When Ga$_{4}$SnAs$_{2}$Se (space group I$\bar{4}$2m, tetragonal) is calculated with PBEsol, the mean atomic volume is 24.6 Å^3/atom.
We ran RPA@r2SCAN on AuBiAs (space group P3m1, trigonal) and found that its formation enthalpy is 0.09 eV/atom.
We ran r²SCAN on zincblende cadmium(II) sulfide (uniaxial strain ∥ [001]: -1%) and found that its minimum optical phonon frequency ω$_{min}$ at the Γ point (imaginary modes negative) is 226.7 cm^-1, its average lattice thermal conductivity at 300 K is 15.20 W m⁻¹ K⁻¹, its κ$_{L}$ (⊥ c, 300 K) is 15.36 W m⁻¹ K⁻¹, its c-axis component of the lattice thermal conductivity tensor at 300 K is 14.88 W m⁻¹ K⁻¹ and its directionally averaged lattice thermal conductivity at 300 K without isotope scattering is 16.03 W m⁻¹ K⁻¹. When CdS (phase not stated) is measured, the thermal conductivity is 20 W/(m K) (along c, 300 K, impurities at least 1e16 cm-3). When unstrained CdS (P63mc) is measured, the thermal conductivity is 0.2 W/(cm K) (300 K). When unstrained CdS (greenockite, P63mc) is measured, the thermal conductivity is 14 W/(m K) (in the basal plane).
When VWS4 (space group Amm2) is calculated with LDA, the magnetization M is 0.00 Bohr magnetons per atom.
When silicon(IV) selenide (space group Cc, monoclinic) is calculated with HSE06@PBE, the computed bandgap energy is 2.81 eV. In experiments on SiSe2 (phase not stated), the band gap is 2.4 eV.
When Si2CN4 (space group Aea2) (+2.4% uniaxial strain along [100], other dimensions held) is calculated with HISS, the minimum optical phonon frequency ω$_{min}$ at the Γ point (imaginary modes negative) is 125.8 cm^-1.
When RbNaMgSe$_{2}$ (space group I$\bar{4}$m2, tetragonal) is calculated with PBEsol+D3, the formation enthalpy is -1.28 eV/atom.
We ran r²SCAN on CaF2 (space group Fm-3m) (+2% uniaxial strain along [110]) (remark: without LO-TO splitting) and found that its ω$_{max}$(Γ) is 330 cm^-1. Experimentally, unstrained CaF2 (fluorite, Fm-3m) has a highest zone-centre phonon of 320 cm⁻¹ (Raman spectroscopy).